Ti4Si3Ge (space group P2/m), (001)-plane biaxial strain: +2.4%, cell clamped out of plane
functional: optB88-vdW
calculated E_g: 0.00 eV

AlPO4 (space group I-4), biaxially strained by -1% in the (001) plane
functional: GW (G0W0@PBE)
calculated E_g: 9.11 eV
measured: unstrained AlPO4 (phase not stated): optical gap = 8.1 eV

HgBr (space group I4/mmm), +1.12% shear strain between [110] and [001]
functional: r2SCAN+D3(BJ)
calculated direct band gap: 2.868 eV

TiN
functional: r2SCAN meta-GGA
volume per atom: 9.5 A^3/atom
measured: volume = 9.51 Å³/atom (diffraction)

PtIrMn3Mo3 (space group Pm), biaxially strained by +3% in the (001) plane
functional: DFT-LDA
calculated E_g: 0.00 eV

In4ZnCdO8 (space group F-43m)
functional: SevenNet-0 (machine-learned potential)
bulk elastic modulus: 131 GPa

Cu3NiW2Ti2 (space group I4mm)
functional: DFT (PBE)
volume per atom: 14.0 A^3/atom

CoTiCu2 (space group Pmmm)
functional: DFT-LDA
magnetic moment: 0.00 μB per atom

Nb3SrC6 (space group R3m)
functional: r2SCAN meta-GGA
calculated E_g: 0.00 eV

AlInGa2P4 (space group P3m1), 20% unlike-species pairs, P3m1 ordering
functional: GFN1-xTB (tight binding)
volume per atom: 22.9 A^3/atom

FeCoF4 (space group Cmmm)
functional: DFT (PBE)
magnetic moment: 0.22 μB per atom

α-Li3N
functional: DFT (PBE)
G_VRH: 34.58 GPa
VRH Young's modulus: 85.53 GPa
elastic stiffness c11: 125.0 GPa
elastic stiffness c12: 31.55 GPa
elastic stiffness c13: 7.06 GPa
measured: C11 = 114 GPa (acoustic slopes of measured phonon dispersion curves), C12 = 38 GPa (acoustic slopes of measured phonon dispersion curves)

MoTa2C3 (space group C2/m)
functional: optB88-vdW
calculated E_g: 0.00 eV

BiNbCl (space group P3m1)
functional: rev-vdW-DF2
ΔE_f: -0.51 eV per atom

Al2NP (space group P3m1)
functional: DFT (PBEsol)
remark: without LO-TO splitting
highest phonon wavenumber at q = 0 (without LO–TO splitting): 645 cm-1

AgCo2F6 (space group P42/mnm)
functional: r2SCAN meta-GGA
magnetic moment: 0.78 μB per atom

Cs2SeBr6 (space group Fm-3m)
functional: HSE06@PBE
calculated E_g: 2.59 eV

Ni5Pt (space group Cmmm)
functional: DFT (PBE)
volume per atom: 11.8 A^3/atom

MoP (space group P63/mmc), +1.5% uniaxial deformation along [1-100]
functional: DFT (PBE)
calculated E_g: 0.00 eV
measured: unstrained MoP (P-6m2): band gap = 0 eV (a metal, no gap)

InScN2 (space group C2/m), +2.4% uniaxial deformation along [001]
functional: PET-MAD-S 1.6 (machine-learned potential)
volume per atom: 12.1 A^3/atom

BiAgK2 (space group Cmcm)
functional: GLLB-SC
conduction-band effective mass: 0.21 m_e

PtNi (space group Pm-3m)
functional: DFT (PBEsol)
electronic density of states near the Fermi level (within about 0.2 eV): 1.644 states/eV per atom
mean Fermi velocity ⟨v_F⟩: 3.248 10⁵ m/s
ΔE relative to the CuPt-type structure: 38.71 meV atom⁻¹

ZrSSe, free-standing 2D crystal
functional: GFN1-xTB (tight binding)
remark: without LO-TO splitting
highest phonon wavenumber at q = 0 (without LO–TO splitting): 272 cm-1

CdCsCl3 (space group R3m), cell parameters taken from CsGeCl3
functional: DFT-LDA
θ_D from elastic constants: 231.0 K